compound & space group & system & functional & remark & result & observed \\
\hline
infinite-layer SrFeO2 & P4/mmm & spins ferromagnetic & HSE03 & - & largest on-site spin moment 3.650 μB & SrFeO2 (P4/mmm): ordered moment 3.6 μB (for Fe, at 10 K, by neutron diffraction, on a powder) \\
FeMnBa$_{2}$O$_{6}$ & P4/mmm & uniaxial strain ∥ [100]: -2.4%, transverse dimensions constant & DFT-PBEsol & doubtful: differences from other cells or methods may come from unequal k-meshes, smearings or other settings & largest on-site spin moment 2.752 μB & - \\
Mn$_{5}$Li$_{6}$O$_{12}$ & C2 & - & PBE+U & - & largest on-site spin moment 3.770 μB & - \\
TaRuBa$_{2}$O$_{6}$ & P4/mmm & (001)-plane biaxial strain: +1% & hybrid DFT (HSE06) & - & largest on-site spin moment 0.785 μB & - \\
FeLaCa$_{2}$O$_{6}$ & R$\bar{3}$ & - & PW91+U & - & largest on-site spin moment 2.938 μB & - \\
Ruddlesden-Popper MnSr$_{2}$O$_{4}$ & - & +2.25% shear deformation between [100] and [001] & DFT (LDA) & - & largest on-site spin moment 2.398 μB; E$_{strain}$ 1.413 meV per atom; tangential stress 1.663 GPa & unstrained MnSr2O4 (K2NiF4 type, I4/mmm): ordered moment 2.42 μB (for Mn, along c, neutron diffraction) \\
VHfSe$_{4}$ & P4/mmm & - & DFT-PBE & - & largest on-site spin moment 1.869 μB & - \\
Sn$_{6}$Mn$_{6}$Hf & P6/mmm & - & DFT (LDA) & - & largest on-site spin moment 2.475 μB & ordered moment 2.18 μB (powder, for Mn, 2 K, neutron diffraction) \\